| formula | symmetry | functional | mean atomic volume [Å3/atom] | measured |
|---|---|---|---|---|
| SrMgSn | P4/nmm | r2SCAN | 30 | SrMgSn (Pnma): volume 29.35 Å³/atom (diffraction) |
| Hf6Ni2N | C2/m | r2SCAN | 17 | - |
| Nb | Cccm | r2SCAN | 18 | Nb (Im-3m): volume 18.07 Å³/atom (diffraction) |
| CuTaO3 | Pnma | r2SCAN | 11 | - |
| Ca5Pt2Sn5 | C2/m | r2SCAN | 26 | - |
| CoCr2GeO6 | R3 | r2SCAN+U | 10 | - |
| Li2CeBr6 | P-31c | r2SCAN+rVV10 | 28 | - |
| Ni2Pt3Zn | P4/mmm | r2SCAN | 13 | - |
| K2UNp2Se6 | C2/m | r2SCAN+rVV10 | 32 | - |
| CsLiCdF4 | P21/m | r2SCAN | 16 | - |
| InSb4F13 | I-4 | r2SCAN | 17 | - |
| C18H12Cl3OP | P-1 | r2SCAN+rVV10 | 11 | - |